1. ZnCd2HgS3Se (Pm): r2SCAN+D4 atomic volume 24.5 Å3/atom
2. RbZnSb (F-43m): r2SCAN atomic volume 30.9 Å3/atom
3. Ca3InN (Pm-3m): PBEsol atomic volume 23.2 Å3/atom
4. AlB2-type chromium diboride: r2SCAN+rVV10 atomic volume 7.8 Å3/atom; vs experiment: volume = 7.82 Å³/atom (diffraction)